{"formula": "α-Bi2SeO5", "sg": "Aem2", "xc": "HSE12+SOC", "theoretical Eg (direct) [eV]": 4.123}
{"formula": "Ca2PtO4", "sg": "Imma", "xc": "PBEsol", "remark": "without LO-TO splitting", "maximum zone-center phonon frequency (no LO-TO splitting) [cm⁻¹]": 626}
{"formula": "Na2PtO2", "sg": "P-3m1", "xc": "r2SCAN", "lowest zone-centre optic mode frequency (negative when imaginary) [cm⁻¹]": 125.3}
{"formula": "Cu3TaS2Te2", "sg": "Cmm2", "case": "P = 2 GPa", "xc": "PBEsol", "lowest zone-centre optic mode frequency (negative when imaginary) [cm⁻¹]": 66.11, "average high-frequency dielectric constant": 8.926, "zero-frequency electronic refractive index (directional average)": 2.988}
{"formula": "Sr2Ag", "sg": "Pnnm", "xc": "r2SCAN", "V/N [A^3/atom]": 43.6}
{"formula": "ZrWV2", "sg": "Fm-3m", "xc": "r2SCAN", "density [g/cm^3]": 9.832, "mean nearest-neighbour (NN) spacing [Å]": 2.745, "lattice parameter along the a axis [Å]": 6.338, "mean bond length between the V site and its 8 nearest neighbours [Å]": 2.745}
{"formula": "RbKSe5", "sg": "Cm", "xc": "PBEsol", "lowest zone-centre optic mode frequency (negative when imaginary) [cm⁻¹]": 49.55}
{"formula": "alpha-Co", "sg": "P63/mmc", "case": "under uniaxial strain of +1% in the [1-100] direction", "xc": "PBEsol", "total magnetic moment per atom [μB per atom]": 1.58, "observed": "unstrained Co (P63/mmc): saturation moment per atom 1.716 μB (extrapolated to 0 K)"}
{"formula": "ordered Ga0.8Al0.2As", "sg": "Imm2", "xc": "r2SCAN", "electron effective mass m* [m0]": 0.07}
{"formula": "Ta4Co7Rh", "sg": "P-1", "xc": "SevenNet-0 (machine-learned potential)", "incompressibility [GPa]": 211}
{"formula": "La2Sb", "sg": "P4/nmm", "xc": "PBEsol", "ΔEf [eV per atom]": -0.88, "observed": "La2Sb (I4/mmm): formation enthalpy -293.8 kJ/mol (300 K, direct-reaction isoperibol calorimetry)"}
{"formula": "Ti3Zn", "sg": "I4/mmm", "xc": "BEEF-vdW", "V/N [A^3/atom]": 16.3}
{"formula": "Mg2ScPd2", "sg": "C2/m", "case": "under uniaxial strain of +1.6% in the [001] direction", "xc": "PBEsol", "lattice parameter along the a axis [Å]": 7.953, "cell parameter along the b axis [Å]": 4.487, "c lattice constant [Å]": 5.572, "density [g/cm^3]": 5.898, "mean nearest-neighbour (NN) spacing [Å]": 2.731, "smallest first-neighbour distance of magnesium [Å]": 2.715}
{"formula": "Ti4GaGe", "sg": "P-6m2", "xc": "PET-MAD-S 1.6 (machine-learned potential)", "ΔEf [eV per atom]": -0.55}
{"formula": "Zr4TiIn", "sg": "P4/mmm", "xc": "PBEsol", "incompressibility [GPa]": 101}
{"formula": "SrMn2Sb2", "sg": "P-3m1", "case": "under biaxial strain of -1% in the (0001) plane", "xc": "r2SCAN", "remark": "not the ground state; doubtful: it relaxed to a cell whose proportions differ from the given one's by over 8%", "lowest zone-centre optic mode frequency (negative when imaginary) [cm⁻¹]": 63.43}
{"formula": "ZnGaAl", "sg": "F-43m", "xc": "HISS", "mean density of states in a window of roughly ±0.2 eV centred on EF [states/eV per atom]": 0.256, "average vF [10⁵ m/s]": 13.44}
{"formula": "ordered SnS1.5Te0.5", "sg": "C2/m", "xc": "HSE06+D3(BJ)", "maximum zone-centre phonon frequency ω_max of the modelled cell [cm⁻¹]": 322.1}
{"formula": "Sc2Ru3Ir", "sg": "R-3m", "xc": "r2SCAN", "lowest zone-centre optic mode frequency (negative when imaginary) [cm⁻¹]": 64.93}
{"formula": "GaSb3Se3Te3", "sg": "Pm", "xc": "Hartree-Fock", "theoretical band gap Eg [eV]": 4.02}
{"formula": "Ti2GaB3", "sg": "Imm2", "xc": "PBEsol", "theoretical band gap Eg [eV]": 0.00}
{"formula": "Sc3Ni2Zn", "sg": "P4/mmm", "case": "under biaxial strain of -1.2% in the (100) plane", "xc": "HSE06", "theoretical band gap Eg [eV]": 0.00}
{"formula": "V", "sg": "Pm-3n", "xc": "BEEF-vdW", "V/N [A^3/atom]": 13.7, "observed": "V (Im-3m): volume 13.82 Å³/atom (diffraction)"}
{"formula": "Sr2AgHg", "sg": "Amm2", "xc": "rev-vdW-DF2", "lowest zone-centre optic mode frequency (negative when imaginary) [cm⁻¹]": 58.00}
{"formula": "BaSiF6", "sg": "Fm-3m", "case": "(001) in-plane biaxial strain of +4.5%, no out-of-plane cell relaxation", "xc": "PBEsol", "average in-plane stress (σxx + σyy)/2 (tensile > 0) [GPa]": 3.952}
{"formula": "NdCu2Ge2", "sg": "I4/mmm", "xc": "r2SCAN", "V/N [A^3/atom]": 17.5}
{"formula": "CdHg3Se4", "sg": "I-42m", "xc": "PET-OMat-S (machine-learned potential)", "ΔEf [eV per atom]": -0.30}
{"formula": "CdZn3S3Te", "sg": "P3m1", "case": "P = 2 GPa", "xc": "r2SCAN", "remark": "without LO-TO splitting", "maximum zone-center phonon frequency (no LO-TO splitting) [cm⁻¹]": 345}
{"formula": "Hf4NbWAl6", "sg": "C2/m", "xc": "PBEsol", "remark": "without LO-TO splitting", "maximum zone-center phonon frequency (no LO-TO splitting) [cm⁻¹]": 321}
{"formula": "NiCo2In3", "sg": "P4/mmm", "xc": "r2SCAN", "remark": "doubtful", "polycrystalline shear modulus in the Voigt-Reuss-Hill approximation [GPa]": 59.08, "Young's modulus (Voigt–Reuss–Hill average) [GPa]": 153.9, "elastic stiffness c11 [GPa]": 181.1, "elastic stiffness c12 [GPa]": 107.5, "elastic stiffness c13 [GPa]": 101.8, "elastic stiffness c33 [GPa]": 185.5}
{"formula": "HfSn2SiO8", "sg": "Cmm2", "xc": "MS0", "remark": "doubtful: it includes the strain energy of another functional's geometry", "ΔEf [eV per atom]": -2.46}
{"formula": "LaYCu2In6", "sg": "Amm2", "xc": "r2SCAN+SOC", "mean density of states in a window of roughly ±0.2 eV centred on EF [states/eV per atom]": 0.258}